K5AgTe3 (P-62m)
functional: PET-MAD-S 1.6 (machine-learned potential)
ΔE_f: -0.98 eV atom⁻¹

kappa-Fe3AlC (#221)
functional: PBE+D2
density of states N(E) averaged over approximately E_F ± 0.2 eV: 0.907 states/eV per atom
spin polarization near the Fermi level: -61.66 %
highest spin moment of any atom: 1.022 μB

rock-salt cadmium selenide, +2.4% uniaxial strain along [111]
functional: LDA (VWN)
calculated bandgap energy: 0.00 eV
experimental value: unstrained CdSe (P63mc): band gap 1.73 eV (bulk)

β-tin monoselenide (#63), +1.5% biaxial strain in the (010) plane
functional: LDA
average volume per atom: 25.8 A^3/atom
experimental value: unstrained SnSe (Fm-3m): volume 27.27 Å³/atom (diffraction)